First-principles data

r²SCAN predicts that Ti₂MnNiN₄ in P2₁/m, #11 has an atomic volume of 10.8 Å³/atom.

r2SCAN+U+rVV10 gives NaFeI4 in I-4 an atomic volume of 42.5 Å³/atom.

r²SCAN predicts that Cu₂Co₃Y in P6/mmm, #191 has an atomic volume of 14.1 Å³/atom.

r²SCAN predicts that TiHf₂O₆ in P321, #150 has an atomic volume of 11.6 Å³/atom.

r²SCAN gives Tl₄O₄C in P2₁, #4 an atomic volume of 21.2 Å³/atom.

r²SCAN predicts that Y₅C₃P in P2₁/m, #11 has an atomic volume of 19.3 Å³/atom.

r2SCAN+U+rVV10 predicts that NbFeO₂F₄ in P-3, #147 has an atomic volume of 13.1 Å³/atom.

r²SCAN predicts that TiZr₅N₂ in Pmn2₁, #31 has an atomic volume of 17.3 Å³/atom.

r²SCAN predicts that Mo₂Zn₃N₄ in R3m, #160 has an atomic volume of 11.0 Å³/atom.

r²SCAN gives Mg₂SrO₃ in Pmmn, #59 an atomic volume of 12.0 Å³/atom.

r²SCAN predicts that Sn₂Mn₂Ni₃Na₂O₁₀ in P-1, #2 has an atomic volume of 11.1 Å³/atom.

r²SCAN predicts that NiB in Pmma, #51 has an atomic volume of 8.5 Å³/atom. Experiment gives NiB (Cmcm) a volume of 8.02 Å³/atom (diffraction).

r²SCAN predicts that Ta₃O₄N in P-3c1, #165 has an atomic volume of 11.9 Å³/atom.

r²SCAN gives GeTaO₄ in Pmmn, #59 an atomic volume of 13.2 Å³/atom.

r²SCAN predicts that Ca₃TeSe₂ in P2₁/m, #11 has an atomic volume of 28.2 Å³/atom.

r²SCAN gives Ni₂Cu₃LiGe₂S₈ in P2, #3 an atomic volume of 18.2 Å³/atom.